crystal; symmetry; system; observed; theory; remark; result
Ag₂Ba₂SeTeF₂; P4mm; biaxially strained by +3% in the (100) plane; -; DD-RSH-CAM; -; computed band gap 2.5 eV
Ta3PdZn2; P4/mmm; -; -; HSE06; -; energy of formation -0.1 eV/atom
CrReB₂; Amm2; -; -; HSE06; -; lowest optical phonon at the zone centre (negative if imaginary) 178.6 cm⁻¹
Sn₂InPdNi₂; Imma; -; -; PBEsol; -; energy of formation -0.3 eV/atom
Al₂RhRu₂Nb; P4mm; -; -; PBEsol; -; bulk modulus 219 GPa
MgCN₂; R-3m; -; -; HSE12; -; computed band gap 5.5 eV
rutile SnO₂; -; biaxially strained by +2.4% in the (110) plane; unstrained SnO2 (P42/mnm): band gap 3.6 eV (bulk); PBEsol; -; computed band gap 0.4 eV
GaBiSe; P21/m; -; -; LDA; doubtful: it includes the strain energy of another functional's geometry; energy of formation -0.2 eV/atom
Mo₂TaS₂Se₄; P3m1; -; -; vdW-DF3-opt1; -; volume 20 Å³/atom
Ti2Ta2SeS; Imma; -; -; r²SCAN+D3(BJ); -; "density of states within about 0.4 eV of the Fermi level 0.518 states/eV per atom; highest zone-centre vibration of the computed cell 345.0 cm⁻¹; energy of mixing from TiTaSe and TiTaS in the P4/nmm structure 5.544 meV/atom"
ScPdCuGe2; I-4m2; -2.4% biaxial strain in the (001) plane; -; PBEsol; -; "density of states within about 0.2 eV of the Fermi level 0.379 states/eV per atom; energy relative to the unstrained cell 9.221 meV/atom; mean in-plane stress, positive in tension -3.943 GPa"
In₂GeTe; I-42d; biaxially strained by -1.6% in the (001) plane; -; SG4; -; volume 32 Å³/atom
rocksalt CaTe; -; -; volume 31.93 Å³/atom (diffraction); LDA; -; volume 30 Å³/atom
Zn₃Hg₂S₂Te₃; Imm2; under uniaxial strain of +1% in the [100] direction; -; PET-MAD-S 1.6 (machine-learned potential); -; volume 27 Å³/atom
AgScBaTe₃; Cmcm; -; -; vdW-DF-cx; -; computed band gap 0.4 eV
RbICl₂; P6₃/mmc; -; -; r²SCAN+D4; -; computed band gap 2.5 eV
Zn₂HgMgSe₄; P-4m2; -; -; PBEsol; doubtful; static permittivity 13
Al₄AsTe₃; I4/mmm; -; -; r2SCAN; -; "density 5.059 g/cm³; mean distance to the nearest neighbour 2.751 Å; lattice constant a 5.679 Å; lattice constant c 11.51 Å; mean distance from the Te site to its 6 nearest neighbours 2.890 Å"
CuNiSr₂As₂; P-6m2; -; -; r2SCAN; doubtful; Drude plasma energy (along c) 0.404 eV
B-Ta₂O₅; -; -; Ta2O5 (phase not stated): static permittivity 25 (bulk material); r2SCAN; -; static permittivity 32
TiZr3SSe7; P3m1; -; -; HSE06+D3; -; computed band gap 0.7 eV
CdCuI₃; C2/m; -; -; r²SCAN+D3(BJ); -; "lowest optical phonon at the zone centre (negative if imaginary) 26.48 cm⁻¹; mean electronic relative permittivity 5.144; long-wavelength refractive index (mean over directions) 2.268"
TaBiO₄; I4₁/a; -; -; HSE06; -; energy of formation -2.2 eV/atom
SnPdMg₅; P4/mmm; -; -; HSE06; -; density of states within about 0.2 eV of the Fermi level 0.253 states/eV per atom